Simulation summary

GGA-PBEsol predicts that La3AlGe [Pmc21] has an enthalpy of formation of -0.52 eV per atom.

r²SCAN gives BaCa(O2)2 [P-1] a bulk modulus B_0 of 82 GPa.

r2SCANh predicts that BaCrF₅ [P2₁2₁2₁] has a theoretical energy gap of 5.15 eV.

Experimentally, Ga (Cmcm) has a volume of 18.68 Å³/atom (257 K, diffraction). r²SCAN predicts that Ga [Fm3̄m] has a mean atomic volume of 17.8 A^3/atom.

r2SCAN+rVV10 predicts that the (0001) face of Sc₂Fe₃Ru [P6₃/mmc] has an electron work function of 3.54 eV.

r2SCAN+U+rVV10 gives the (0001) surface of ZnMnO3 [R-3] a depth of the conduction band minimum below the vacuum level in semilocal DFT of 4.35 eV and a semi-local DFT ionization potential (IP) of 6.43 eV.

TDDFT on the F centre (PBE0, in an embedded cluster) predicts that layered perovskite Rb₂MgF₄ has a mean F-center absorption energy (TDDFT) of 3.39 eV, a lowest F-center absorption energy (TDDFT) of 3.34 eV and a splitting of the F-center band components at the TD-DFT level of 0.14 eV.

When AgInW2O8 (P2/c) is measured, the band gap is 3.12 eV (nanostructure, UV-vis diffuse reflectance). HSE gives AgInW2O8 [P2/c] a theoretical energy gap of 3.50 eV.

HSE predicts that Ba₃SrSnO₆ [R3̄c] has a theoretical energy gap of 4.61 eV.

r2SCAN+rVV10 gives HfCuGeAs [P4/nmm] a shear modulus of 78 GPa and an E of 196 GPa.

r2SCAN+rVV10 gives LiSn₃Te₄ [Cmmm] a mean atomic volume of 29.6 A^3/atom.

r2SCAN+rVV10 predicts that NaEu₂Zn [P4/mmm] has a highest magnetic moment on any atom of 6.96 Bohr magnetons, a magnetisation μ_0M of 0.00 T, an absolute spin polarisation at the Fermi level of 0.00 % and a lowest energy among non-FM spin configurations, referenced to FM of -39 meV per magnetic atom.

r²SCAN gives Cu₆TiMoSe₈ [P4̄2m] a net magnetization of 0.00 μ_B/atom.

r2SCAN+rVV10 gives TaMoTe₄ [Pmn2₁] a shear modulus of 21 GPa and an E of 56 GPa.

In the lab, Bi2GeTe4 (R-3m) shows a band gap of 0.23 eV. G0W0 from r2SCAN gives Bi₂GeTe₄ [R3̄m] a theoretical E_g (G0W0) of 0.77 eV.

r2SCAN+rVV10 predicts that olivine-type Ca₂SiS₄ has an elongation of the Wulff shape of 1.08, a Wulff shape flatness of 1.043, a percentage of total facet area from the dominant form in the equilibrium morphology of 33 %, an area-averaged γ of the equilibrium crystal shape (ECS) of 0.68 J/m², an E_form (5 nm NP) of -1.643 eV per atom and a sphericity of the equilibrium crystal shape of 0.94.